Simulation summary

| compound | symmetry | system | theory | T_N (fit to magnetic configurations) [K] | expt. |
|---|---|---|---|---|---|
| F3Mo | R-3c, rhombohedral | transition: Néel | r²SCAN fit to orders, Monte Carlo | 135 | Néel temperature 185 K (NMR) |
| rutile CoF2 | - | - | r²SCAN+U fit to orders, Monte Carlo | 28 | Néel temperature 38 K (tetragonal) |
| Mn5O8 | C2/m, monoclinic | transition: Néel | r²SCAN+U fit to orders, Monte Carlo | 85 | Néel temperature 136 K (roughly) |
| RbFeF4 | P4/mbm | transition: Néel | r²SCAN+U fit to orders, Monte Carlo | 184 | RbFeF4 (phase not stated): Néel temperature 133 K (single crystal, Mössbauer spectroscopy) |
| GdKSr2Te4 | I4/mmm, tetragonal | transition: Néel | r²SCAN+rVV10 fit to orders, Monte Carlo | 9 | - |
| K2NiMnCl6 | P4/m | - | r²SCAN+U fit to orders, Monte Carlo | 196 | - |
| AsCoO4 | Cmcm, orthorhombic | transition: Néel | r²SCAN+U fit to orders, Monte Carlo | 95 | - |